Calculated properties

GFN1-xTB (tight binding) gives Al$_{5}$P$_{4}$As (space group Imm2, #44) a V/N of 21.5 Å³/atom.
r2SCAN+rVV10 predicts that MoTiCN (space group R3m) (at 7.5 GPa) has a V/N of 9.7 Å³/atom.
PET-OMAD-S (machine-learned potential) gives Pb7S5Se2 (space group R-3m) a V/N of 26.5 Å³/atom.
rev-vdW-DF2 gives LaW$_{2}$SiGeC (space group P4mm, #99) a V/N of 16.8 Å³/atom.
hybrid DFT (HSE06) gives Li2Zn3Al (space group R-3m) a V/N of 16.4 Å³/atom.
r2SCAN-L predicts that CaRu$_{2}$GeAs (space group I4mm, #107) (-0.5% equibiaxial strain in (100)) has a V/N of 18.1 Å³/atom.
hybrid DFT (HSE06) predicts that Cu$_{4}$AlGaS$_{6}$ (space group Cm, #8) (+1.2% equibiaxial strain in (001)) has a V/N of 18.7 Å³/atom.
vdW-DF3-opt1 predicts that MoPt$_{2}$Au$_{2}$ (space group P-3m1, #164) (uniaxial strain ε = +2% along [1-100]) has a V/N of 16.1 Å³/atom.
OFR2 predicts that half-Heusler LiInGe has a V/N of 20.6 Å³/atom.
OFR2 predicts that tetragonal MoGe$_{2}$ (uniaxial strain ε = +1.6% along [001]) has a V/N of 15.1 Å³/atom. In experiments on unstrained MoGe2 (Pnma), the volume is 15.65 Å³/atom (diffraction).
DFT (LDA) predicts that MgPdGa (space group P-6m2, #187) has a V/N of 15.7 Å³/atom.
DFT (PBEsol) gives PtGeTe (space group Pmn21) a V/N of 21.3 Å³/atom.
r2SCAN+SOC predicts that Sc$_{4}$AsSb$_{3}$ (space group Cmmm, #65) has a V/N of 24.2 Å³/atom.
DFT (r2SCAN) predicts that GaAl$_{2}$P$_{2}$As (space group P3m1, #156) (under an applied pressure of 0.5 GPa) has a V/N of 21.1 Å³/atom.
DFT (LDA) gives CaLaRu$_{4}$P$_{4}$ (space group Cmmm, #65) a V/N of 16.0 Å³/atom.
vdW-DF3-opt2 gives laitakarite (Bi$_{4}$Se$_{2}$S) (under an applied pressure of 1.5 GPa) a V/N of 28.7 Å³/atom.
hybrid DFT (HSE06) predicts that Ir$_{5}$Si (space group Cmmm, #65) has a V/N of 13.7 Å³/atom.
vdW-DF3-opt2 gives Nb4W (space group I4/m) (+1.5% biaxial strain in the (001) plane) a V/N of 17.5 Å³/atom.
r2SCAN+D3(BJ)-ATM predicts that BeZnTe2 (space group P-4m2) has a V/N of 25.2 Å³/atom.
hybrid DFT (HSE06) predicts that Fe$_{2}$MnPd (space group Cmmm, #65) (remark: not the ground state; doubtful) has a V/N of 14.5 Å³/atom.
PET-OMAD-S (machine-learned potential) gives CaHgO$_{2}$ (space group R-3m, #166) (uniaxial strain ε = +1.5% along [11-20]) a V/N of 17.1 Å³/atom.
DFT (LDA) gives ZrTiSe$_{2}$S$_{2}$ (space group P2/m, #10) a V/N of 20.5 Å³/atom.
DFT (PBEsol) gives SrMg$_{5}$Pd$_{2}$ (space group Immm, #71) a V/N of 22.5 Å³/atom.
DFT (r2SCAN) predicts that Sc$_{2}$CuAl$_{3}$ (space group Cm, #8) has a V/N of 17.6 Å³/atom.
MS-PBEl gives Ag$_{2}$ZnSiSe$_{2}$S$_{2}$ (space group C2, #5) a V/N of 22.8 Å³/atom.
DFT (PBEsol) gives Ta$_{6}$O (space group C2/m, #12) (-2.4% equibiaxial strain in (001)) a V/N of 15.6 Å³/atom.
vdW-DF-C09 gives BaMgIn$_{3}$ (space group I-4m2, #119) a V/N of 28.9 Å³/atom.
r2SCAN+D3(BJ)-ATM predicts that Ir$_{4}$P$_{4}$TeS$_{3}$ (space group R3, #146) has a V/N of 16.0 Å³/atom.
MACE-MPA-0 (machine-learned potential) predicts that TaVCN (space group Imm2, #44) has a V/N of 10.2 Å³/atom.
vdW-DF3-opt1 gives HgZnSe$_{2}$ (space group P3m1, #156) a V/N of 25.8 Å³/atom.
r2SCAN+SOC gives CaCu$_{2}$Al$_{3}$ (space group P6/mmm, #191) a V/N of 16.9 Å³/atom.
DFT (r2SCAN) predicts that Ba$_{4}$ZnCd (space group Cmmm, #65) (-3% equibiaxial strain in (001)) has a V/N of 43.7 Å³/atom.